Crystal, Symmetry, System, Theory, Remark, Result, experimental value
TiPd2Sn, I4/mmm, -, PET-OMat-S (machine-learned potential), without LO-TO splitting, ω_max(Γ) 185 cm^-1, -
intermetallic NiAu, P4/nmm, -, optPBE-vdW, "doubtful: the k-mesh, or the interpolation on it, may be too coarse", net magnetic moment μ 0.21 μ_B/atom, -
In₂GeSiO₇, Cm, "neutral Si-on-Ge antisite defect, 44-atom simulation cell", RS-DDH, -, theoretical maximum bandgap in the neighbourhood of the Fermi energy 5.487 eV; theoretical HOMO-LUMO gap 5.487 eV, -
ScCo4Sb2, P42/mnm, "(100) surface, 10.9 Å film", HSE06, doubtful: it includes the strain energy of another functional's geometry, specific surface energy 0.87 J m⁻², -
(001)-oriented intermetallic Mn₅Ga₆ surface, Immm, d_slab = 11.8 Å, PBEsol, -, E_vac − EF 4.49 eV, -
Pb₆S₂SeTe₃, C2/m, -, PBEsol, doubtful, average electron effective mass 0.12 m_0, -
(100)-oriented LaIr₂GeP surface, P4/nmm, d_slab = 4.1 Å, HISS+SOC, -, E_vac − EF 3.96 eV, -
Ta2RuSi2, C2/m, -, r2SCAN, -, density of electronic states g(E) within roughly 0.4 eV on either side of the Fermi level 0.429 states/eV per atom, -
intermetallic TaFePt₂, I4/mmm, -, EAM (force field), -, second-order elastic constant C44 85.49 GPa; VRH Poisson's ratio 0.386; polycrystalline P-wave velocity 4.101 km s⁻¹; aggregate shear-wave velocity VS 1.767 km s⁻¹; ΘD (elastic) 243.8 K, -
cubic antiperovskite Ba₃SnN, -, "Bi dopant on a Sn site, 1 of 8 replaced", r2SCAN, -, density of electronic states g(E) within roughly 0.4 eV on either side of the Fermi level 1.091 states/eV per atom, -
WMoGe4, P4/mmm, -, PET-OMAD-S (machine-learned potential), -, V/N 14.9 Å3/atom, -
(010)-oriented Cu₂ZnSiSSe₃ surface, Cm, d_slab = 15.4 Å, HSEsol, -, ionization potential 6.07 eV, -
intermetallic Au₃Ag₃In₂, P3m1, -, HSE06, doubtful, density of electronic states g(E) within roughly 0.2 eV on either side of the Fermi level 0.288 states/eV per atom, -
Zn₄Se₅O₃, P4̄3m, -, mBEEF, -, density of electronic states g(E) within roughly 0.4 eV on either side of the Fermi level 0.958 states/eV per atom, -
intermetallic Sc₈AgGa₂, C2/m, -, PET-OMAD-S (machine-learned potential), -, arithmetic mean of the Voigt and Reuss shear moduli 20.42 GPa; Hill-averaged Young's modulus 55.07 GPa; VRH Poisson's ratio 0.348; polycrystalline P-wave velocity 4.513 km s⁻¹; aggregate shear-wave velocity VS 2.179 km s⁻¹; ΘD (elastic) 263.0 K, -
Fe8Zn, I4/mmm, -, PBEsol, without LO-TO splitting, ω_max(Γ) 307 cm^-1, -
Ga7P3As2Sb2, Cm, -, PET-MAD-S 1.6 (machine-learned potential), -, ΔHf -0.37 eV per atom, -
tetragonal VIr, -, "Zn dopant on an Ir site, 1 of 16 replaced", r2SCAN+rVV10, -, energy of substitution 0.71 eV, -
SrCuTeO₆, P312, "neutral H interstitial, supercell size: 27 atoms, reference: pure elements", r2SCAN+D3(BJ)-ATM, doubtful: it includes the strain energy of another functional's geometry, formation energy -2.06 eV, -
(100)-oriented intermetallic AgCu₆ surface, Immm, d_slab = 3.9 Å, r2SCAN, -, E_vac − EF 4.34 eV, -
calcium lanthanum palladium phosphide (CaLaPd₅P₂), P4/mmm, "Ba dopant on a Ca site, 1 of 4 replaced", PET-OMAD-S (machine-learned potential), -, energy of substitution 1.32 eV, -
HfTaRu2, Fm-3m, -, r2SCAN, -, V/N 16.2 Å3/atom, -
barium nickel oxide (BaNiO₂), Cmcm, -, PET-MAD-S 1.6 (machine-learned potential), -, V/N 15.6 Å3/atom, volume 15.58 Å³/atom (diffraction)
CdCl2-type nickel(IV) oxide, -, "free-standing 2D crystal, 1 monolayer", r2SCAN+D3(BJ), -, cleavage energy 0.34 J m⁻², -
yttrium zirconium phosphide (Y₂ZrP₃), I4/mmm, "(100) facet, d_slab = 9.7 Å", PBEsol, -, specific surface energy 1.58 J m⁻², -
ThIrAl, P-62m, "(10-10) surface, 12.3 Å film", PBEsol, -, specific surface energy 1.71 J m⁻², -
yttrium nickel silicide (Y₂NiSi₃), P6/mmm, "neutral Ni-on-Si antisite defect, 24-atom simulation cell", HSE06, -, density of electronic states g(E) within roughly 0.4 eV on either side of the Fermi level 0.379 states/eV per atom, -
intermetallic CuIn, P6₃/mmc, "Sn dopant on an In site, 1 of 12 replaced", r2SCAN, -, energy of substitution 0.20 eV, -
yttrium iridium germanide (YIrGe), Pnma, "(110) facet, d_slab = 7.2 Å", PBEsol, -, E_vac − EF 3.84 eV, -
NaOsOCl₄, C2/m, -, optB88-vdW, doubtful, net magnetic moment μ 0.02 μ_B/atom, -
barium titanium nitride (BaTiN₂), P4/nmm, "neutral Ti vacancy, 32-atom simulation cell", optB88-vdW, "doubtful: the moment doesn't fit the electron count, so bands are partly filled on this k-mesh", net spin magnetisation per cell 0.667 μB; maximum local spin moment 0.638 μB, -
Hf3ZrS5Te3, Pm, "neutral S vacancy (site 2 of 5), 24-atom cell", r2SCANh, "doubtful: the moment doesn't fit the electron count, so bands are partly filled on this k-mesh", theoretical HOMO-LUMO gap 0.000 eV; net spin magnetisation per cell 1.5 μB; maximum local spin moment 0.228 μB, -